Computed values

In experiments on unstrained NiSi (Pnma), the volume is 12.15 Å³/atom (diffraction).
Q: What does MACE-MPA-0 (machine-learned potential) give for ε-FeSi-type nickel monosilicide (-3% biaxial strain in the (001) plane)?
A: The volume is 11.0 Å³ per atom.

Task: estimate the LDA result for ordered Mg0.5Cd0.5O (R3m) (at 2 GPa).
Answer: volume 13.2 Å³ per atom

Q: What does r2SCAN+D3(BJ) give for HfTe2 (hafnium ditelluride) (P63mc) (at 6 GPa)?
A: The volume is 27.0 Å³ per atom.

Q: What does r2SCAN give for RbKAuP (P21/m)?
A: The volume is 29.7 Å³ per atom.

Q: What does PBEsol give for Be2ZnSe3 (Cc) (+3.6% biaxial strain in the (001) plane)?
A: The volume is 19.6 Å³ per atom.

Task: estimate the r2SCAN result for HfZrSiGeO8 (I-4m2).
Answer: volume 11.3 Å³ per atom

As measured, ScVO4 (I41/amd) has a volume of 11.79 Å³/atom (296 K, diffraction).
Q: What does PET-OMAD-S (machine-learned potential) give for scheelite-type scandium vanadate (I41/a)?
A: The volume is 10.3 Å³ per atom.

Task: estimate the optPBE-vdW result for WOF3 (Cmcm).
Answer: volume 13.2 Å³ per atom